Computed values

With DFT (PBEsol), we obtain for a (001) film of AuCuIn (approximately 14 Å thick, indexed in the ordered unit cell, with Pd on the outermost In sites) (remark: doubtful) an average DOS within approximately ±0.2 eV of the Fermi level of 0.451 states/eV per atom.
Calculations on the (0 0 1) surface of Zr2ZnN (space group #63) (8.8-Å-thick slab) with r2SCAN meta-GGA yield an average nearest-neighbor distance of 2.311 angstrom, a z_max − z_min of the slab's atomic positions of 6.872 angstrom and a shortest nearest-neighbor distance of 2.175 angstrom.
Calculations on the (1 1 0) surface of cadmium(II) fluoride (space group #136) (14.5-Å-thick slab) with WC yield a CBM depth below vacuum of 5.67 eV. Experiment gives CdF2 (fluorite, Fm-3m) an electron affinity of 4 eV (single crystal, photoemission yield).
With DFT (PBEsol), we obtain for the (10-10) surface of Nb4V2C3 (space group P31m) (9.1 Å film) a specific surface energy of 3.28 J m-2.
Calculations on the (1 1 1) surface of cubic Pu3Ga (5.1-Å-thick slab) with r2SCAN meta-GGA (remark: not the ground state) yield a WF of 2.97 eV.
Calculations on ScBi7O4S8 (space group #107) with rev-vdW-DF2 yield a cell volume per atom of 21.6 A^3/atom.
Calculations on a neutral missing hydrogen atom (site 2 of 2) in NaAcFeH6 (space group #156) (27-atom cell, chemical potentials of the pure elements) with DFT (PBEsol) yield a formation enthalpy of 1.48 eV.
With TM, we obtain for a sulfur-on-oxygen substitution in Ba2RuFeO6 (space group #225) (site fraction 1/24) (remark: not the ground state) an average DOS within approximately ±0.4 eV of the Fermi level of 0.407 states/eV per atom, a spin polarization P close to the Fermi level of 33.96 % and a maximum site-projected spin moment of 3.760 μB.
Calculations on a sheet of β-indium(II) selenide (space group #194) (2 ML) with r²SCAN+rVV10 yield a CBM depth below vacuum of 4.43 eV. In the lab, InSe (layered, R3m) shows an electron affinity of 4.45 eV (few layers).
Calculations on palladium diselenide (space group #205) with PBEsol+DMFT yield a largest persistent d-electron local moment in the paramagnet of 0.092 μB and a largest instantaneous d-shell moment m_inst of 0.893 μB.
Calculations on a neutral Ge vacancy in Sc2V2Ge2N (space group I4/mmm) (35-atom cell) with HSE06 hybrid DFT yield an average DOS within approximately ±0.4 eV of the Fermi level of 0.446 states/eV per atom.
With r2SCAN meta-GGA, we obtain for Tl2TaCl6 (space group P-3m1) a single-crystal elastic constant C33 of 24.03 GPa, a single-crystal elastic constant C44 of 1.63 GPa and a Hill-averaged Poisson ratio of 0.342.
With vdW-DF-cx, we obtain for a (101) film of PtTe (around 14 angstroms thick, outermost tellurium swapped out for selenium) a CBM depth below vacuum of 5.12 eV.
Calculations on Pd8Au2Te (space group #12) with PBEsol+DMFT yield a calculated bandgap of 0.00 eV.
With r2SCAN meta-GGA, we obtain for a palladium-on-copper substitution (site 4 of 4) in Ag3Cu2 (space group #99) (site fraction 1/16) an average DOS within approximately ±0.4 eV of the Fermi level of 0.270 states/eV per atom.
With BEEF-vdW, we obtain for neutral tantalum on the platinum site (site 1 of 2) in TaMoCo4Pt2 (space group #38) (32-atom cell, chemical potentials of the pure elements) (remark: doubtful: it includes the strain energy of another functional's geometry) a formation enthalpy of 1.39 eV.
Calculations on Sc3Ru2IrAl3 (space group P-62m) with PET-OMat-S (machine-learned potential) yield a formation energy of -0.70 eV/atom.
With optB86b-vdW, we obtain for Ca2PtO4 (space group #55) (remark: doubtful: it includes the strain energy of another functional's geometry) a formation energy of -2.25 eV/atom.
With DFT (PBEsol), we obtain for the (1 1 0) surface of TaMn2Si (space group #225) (4.1-Å-thick slab) an average nearest-neighbor distance of 2.439 angstrom, a z_max − z_min of the slab's atomic positions of 2.301 angstrom and a shortest nearest-neighbor distance of 2.437 angstrom.
Calculations on Sb substituting for Hf in Rb2Ag2HfS4 (space group C222) (1 in 4) with DFT (PBEsol) (remark: doubtful) yield a calculated largest gap near EF of 1.177 eV.
With r2SCAN meta-GGA, we obtain for a germanium-on-arsenic substitution in Ag2CuAsSe4 (space group #82) (site fraction 1/5) a unit-cell parameter a of 5.951 angstrom, a c-axis lattice parameter of 10.96 angstrom, a ⟨d⟩ from the doped site to its 4 NNs of 2.386 angstrom and a lattice volume change on a per-atom basis of -0.384 %.
Calculations on the (0 0 1) surface of Ta2RuPt (space group #12) (4.8-Å-thick slab) with DFT (PBEsol) (remark: doubtful) yield an average DOS within approximately ±0.2 eV of the Fermi level of 1.095 states/eV per atom.
With HSE06 hybrid DFT, we obtain for CGe3 (space group Pmmn) a calculated bandgap of 0.00 eV.
With r2SCAN meta-GGA, we obtain for a neutral Bi vacancy in Mg2RhBiO6 (space group R3) (40-atom cell, from the pure elements) a formation enthalpy of 6.28 eV.
Calculations on an indium-on-platinum substitution in Pt2Al3 (space group #164) (doped with 8.33% indium) with r²SCAN+SOC yield an average DOS within approximately ±0.4 eV of the Fermi level of 0.171 states/eV per atom.
Calculations on the (0 1 0) surface of Rb2HOBr (space group #11) (4.4-Å-thick slab) with DFT-LDA yield a CBM depth below vacuum of 1.89 eV.
With r2SCAN meta-GGA, we obtain for the (1 0 0) surface of YTaN2O (space group #62) (11.4-Å-thick slab) an ionization potential of 5.63 eV.
Calculations on RbSnInCl6 (space group #149) with optB88-vdW (remark: doubtful: it includes the strain energy of another functional's geometry) yield a formation energy of -1.54 eV/atom.
Calculations on PdNiAuIn2 (space group #156) with DFT (PBEsol) yield a single-crystal elastic constant C33 of 258.1 GPa, a single-crystal elastic constant C44 of 30.93 GPa, a Hill-averaged Poisson ratio of 0.359, an aggregate compressional wave velocity VP of 4.040 km s⁻¹, an aggregate shear-wave velocity VS of 1.896 km s⁻¹ and a Debye temperature (elastic) of 244.0 K.
Calculations on Ag2CdSiS3Se (space group Cm) with HISS+SOC yield a calculated lowest direct bandgap of 2.462 eV and a directionally averaged hole effective mass (harmonic mean) of 0.931 m_0.
With optPBE-vdW, we obtain for the (001) surface of LaFeAl4 (space group Pmma) (13.8 Å film) an average DOS within approximately ±0.2 eV of the Fermi level of 0.683 states/eV per atom.
With HSE06 hybrid DFT, we obtain for TiCoSn (space group #62) a calculated bandgap of 0.00 eV.